DFT results

AlB2N3 [P3m1] by evGW0@r2SCAN → calculated band gap Eg 4.82 eV
Hf3ZrSn2 [P-4m2] by HSE12s → density of electronic states g(E) within roughly 0.2 eV on either side of the Fermi level 0.590 states/eV per atom
Hf3Al4B2 [R32] by HSE (remark: doubtful: the cell and its end members may not have kept one structure) → energy of mixing ΔE_mix (reference states: HfB2 and HfAl2, both in space group P6/mmm) 346.8 meV per atom
LiTlCl2 [Cmcm] by SevenNet-l3i5 (machine-learned potential) → E_f -1.44 eV atom⁻¹
CoAgTe4 [P2/m], at 1.5 GPa by HSE → density of electronic states g(E) within roughly 0.2 eV on either side of the Fermi level 0.282 states/eV per atom
WRu2Zn [Fm-3m], at 10 GPa by LDA → cell volume per atom 13.1 Å^3/atom
CsSiTe3 [P-1] by r²SCAN (remark: doubtful) → electron effective mass m* 0.53 m0
LaLuO3 [Pnma], -1% uniaxial strain along [100] by PBEsol+D3(BJ) → calculated Eg (direct) 4.095 eV; vs experiment: LaLuO3 (Pnma): optical gap 5.6 eV (at an unstated temperature, on a single crystal)